In the lab, unstrained PbTiO3 (P4mm) shows a bulk modulus of 81.56 GPa. When PbTiO3 (space group P4mm) (+0.75% biaxial strain in the (001) plane) is calculated with PBEsol, the bulk modulus is 93 GPa.

We ran PW91 on antifluorite Rb2S ([001] axis strained uniaxially by +1.5%) and found that its energy relative to the unstrained cell is 0.832 meV/atom and its uniaxial stress, positive in tension is 0.430 GPa.

In the lab, ZnSe (F-43m) shows a band gap of 2.67 eV (zincblende). When zincblende ZnSe is calculated with rev-vdW-DF2, the calculated band gap is 1.01 eV.

When KMgBi (space group P4/nmm) is calculated with LDA, the mean electron mass is 0.06 m_e.

When Cu (space group Fm-3m) (ε_biax = -1.6% in the (001) plane) is calculated with PBE, the resistivity times mean free path, ρλ (in the basal plane) is 6.757 10⁻¹⁶ Ω m², the resistivity times mean free path, ρλ (along c) is 6.623 10⁻¹⁶ Ω m², the energy relative to the unstrained cell is 2.276 meV/atom and the mean in-plane stress, positive in tension is -2.213 GPa.

Measurements on Li2RhAl (F-43m) find a volume of 13.57 Å³/atom (diffraction). We ran vdW-DF-cx on Li2RhAl (space group F-43m) and found that its volume is 13.6 Å³/atom.

When Y2ScGaN4 (space group R-3m) is calculated with PBEsol, the bulk modulus is 187 GPa.

We ran PBEsol on In2GaAlN4 (space group P-42m) and found that its density is 6.087 g/cm³, its mean distance to the nearest neighbour is 1.980 Å, its lattice constant a is 4.687 Å, its lattice constant c is 4.748 Å and its mean distance from the N site to its 4 nearest neighbours is 2.043 Å.